Computed values

Calculations on Ti5In (space group Cmmm, no. 65) (+1.5% uniaxial deformation along [010]) with r²SCAN yield an average volume per atom of 17.9 A^3/atom.
Calculations on TiNb6In (space group Amm2, no. 38) (at 6 GPa) with SevenNet-0 (machine-learned potential) yield an average volume per atom of 18.0 A^3/atom.
Calculations on YZrTiNi9 (space group R3m, no. 160) (biaxial ε∥ = +2%, (0001) plane) with r²SCAN yield an average volume per atom of 13.3 A^3/atom.
With BEEF-vdW, we obtain for SiBi4Te7 (space group P-3m1, no. 164) (at 4 GPa) an average volume per atom of 31.5 A^3/atom.
With HSE06+D3(BJ), we obtain for Ti2N2BrI (space group Pmm2, no. 25) an average volume per atom of 18.5 A^3/atom.
Calculations on ZrPo (space group P63/mmc) (+0.5% uniaxial strain along [1-100]) with MS1 yield an average volume per atom of 25.5 A^3/atom. In experiments on unstrained ZrPo (P63/mmc), the volume is 24.30 Å³/atom (diffraction).
Calculations on Au3BiO6 (space group Cmmm) with GGA-PBEsol yield an average volume per atom of 13.7 A^3/atom.
With GGA-PBEsol, we obtain for HfSc3Ru6Ni2 (space group R3m, no. 160) an average volume per atom of 15.2 A^3/atom.
With GGA-PBEsol, we obtain for Pd4CuIn5 (space group P3m1, no. 156) an average volume per atom of 18.1 A^3/atom.
Calculations on Hf2Sn (space group I4/mmm, no. 139) (biaxial ε∥ = -1.5%, (001) plane) with r2SCAN+SOC yield an average volume per atom of 21.3 A^3/atom.
With LDA, we obtain for GaAl5P4Sb2 (space group Cm, no. 8) an average volume per atom of 22.4 A^3/atom.
Calculations on Mg2ZnHgSe4 (space group Cm, no. 8) (-1% uniaxial deformation along [100]) with BEEF-vdW yield an average volume per atom of 27.3 A^3/atom.
With PET-OMat-S (machine-learned potential), we obtain for YScInN3 (space group Imm2) (+1.5% uniaxial strain along [001]) an average volume per atom of 13.2 A^3/atom.
With r2SCAN+SOC, we obtain for Ti2PbN (space group R-3m, no. 166) an average volume per atom of 15.2 A^3/atom.
With HSE03, we obtain for IrAg2Cu2Al5 (space group Cm, no. 8) an average volume per atom of 15.7 A^3/atom.
With LDA, we obtain for LaLuAl2O6 (space group R32, no. 155) an average volume per atom of 10.2 A^3/atom.